Computed values

dyscrasite (Ag₃Sb) (Pmm2, No. 25), Cd incorporated on the Ag sublattice (site 3 of 3), x_Cd = 16.7% by r²SCAN -> DOS within ~0.4 eV of E_F 0.319 states/eV per atom
Mg₄CdZnAs₄ (P1, No. 1), neutral Cd on the As site (next to 1 Cd, 4 Mg and 2 Zn), 30 atoms per supercell by PBEsol -> mean radial displacement of the defect's first coordination shell (positive outward) 0.046 Å, maximum change in position of a host atom 0.286 Å
TaNbC₂ (C2, No. 5) by PET-OMat-S (machine-learned potential) -> arithmetic mean of the Voigt and Reuss shear moduli 124.2 GPa, VRH Young's modulus 320.2 GPa, highest Gamma-point phonon wavenumber of the calculated cell 750.5 cm⁻¹, Voigt-Reuss-Hill Poisson ratio ν_VRH 0.289, longitudinal acoustic velocity (polycrystalline average) 6.460 km s⁻¹, v_t (polycrystal) 3.519 km s⁻¹
alpha-Bi₂Pd, (110) slab, 8.2 Å thick layer by PBEsol -> E_vac − E_F 4.10 eV
trigonal antimony triiodide by HSE06 -> calculated maximum bandgap in the neighbourhood of the Fermi energy 2.712 eV, calculated HOMO-LUMO gap 2.712 eV; vs observed: band gap = 2.3 eV
AlCu (R-3m), (11-20) surface, 8.2 Å film by PBEsol -> avg. NN distance r_NN 2.537 Å, geometric slab thickness excluding atomic radii 7.037 Å, shortest nearest-neighbor distance 2.446 Å
silver copper sulfide (AgCuS) (Cmcm, No. 63), (010) slab, 13.4 Å thick layer by LAK -> calculated energy band gap 0.67 eV; vs observed: bulk AgCuS (room-temperature orthorhombic (beta), Cmc21): band gap = 1.25 eV (powder, 300 K, diffuse reflectance)
InAl₃As₄ (Cm, No. 8), (010) slab, 8.2 Å thick layer by PBEsol -> surface formation energy 0.64 J m-2
AuGa₂ (I4/mcm, No. 140) by PBEsol (remark: doubtful: it includes the strain energy of another functional's geometry) -> ΔE_f -0.13 eV atom⁻¹
PdSeS (Pca2₁, No. 29) by LDA (remark: doubtful: it includes the strain energy of another functional's geometry) -> ΔE_f -0.31 eV atom⁻¹
cubic LaTiO3 (Pm-3m) by SevenNet-0 (machine-learned potential) -> cell volume per atom 12.4 Å^3/atom; vs observed: volume = 12.05 Å³/atom (diffraction)
Al₃Ga₃As₄Bi₂ (Cm, No. 8), neutral Ga on the As site (site 2 of 2), 48 atoms per supercell by r²SCAN -> mean radial displacement of the defect's first coordination shell (positive outward) -0.025 Å, maximum change in position of a host atom 0.117 Å
La2HfWO8 (Pc), neutral La vacancy (site 1 of 2), 24-atom cell by HSE06@PBE -> calculated maximum bandgap in the neighbourhood of the Fermi energy 2.013 eV, calculated HOMO-LUMO gap 1.556 eV, total magnetic moment per cell 3 μ_B, maximum local spin moment 0.395 μ_B
CdInAlO₄ (R3m, No. 160), (112̄0) slab, 8.3 Å thick layer by PBE -> electron affinity (EA) 4.47 eV
Pd₄Au₃Ag₂In₃ (Imm2, No. 44), (010) slab, 6.3 Å thick layer by PBE (remark: doubtful) -> DOS within ~0.2 eV of E_F 0.483 states/eV per atom
Sn2NBr (Pmn21) by revPBE+D3(BJ) -> m_e* 0.25 m0
HZO (HfZrO₄) (Pc, No. 7) by revPBE (remark: doubtful: it includes the strain energy of another functional's geometry) -> ΔE_f -3.48 eV atom⁻¹
Sn₂SSe (R3̄m, No. 166), (112̄0) slab, 8.4 Å thick layer by PBE -> electron affinity (EA) 3.67 eV
PdS (P42/mmc) by PBEsol -> arithmetic mean of the Voigt and Reuss shear moduli 20.14 GPa, VRH Young's modulus 57.11 GPa, elastic constant C11 156.4 GPa, elastic constant C12 56.68 GPa, elastic constant C13 113.7 GPa, elastic constant C33 249.4 GPa
MnP-type NiSi (Pnma), (100) surface, 10.3 Å film by r²SCAN (remark: doubtful: it includes the strain energy of another functional's geometry) -> surface formation energy 2.31 J m-2
4H-tin(IV) selenide by PBE+D3(BJ) -> a-axis lattice constant 3.832 Å, c 12.00 Å, ρ_calc 6.018 g/cc, avg. NN distance r_NN 2.727 Å, average layer-to-layer distance 6.002 Å; vs observed: SnSe2 (trigonal, P-3m1): density = 6.01 g/cm³
GaBP₂ (R3m, No. 160), neutral B vacancy, +1.6% biaxial strain in the (0001) plane (cubic {111}), 28-atom supercell, referenced to the pure elements by MACE-MPA-0 (machine-learned potential) -> formation energy 0.73 eV
β-TiCl3 (P63/mcm) by rev-vdW-DF2 -> DOS within ~0.4 eV of E_F 0.507 states/eV per atom
CeNi₂SiGe (I4mm, No. 107), (100) slab, 4.1 Å thick layer by PBE -> surface formation energy 1.44 J m-2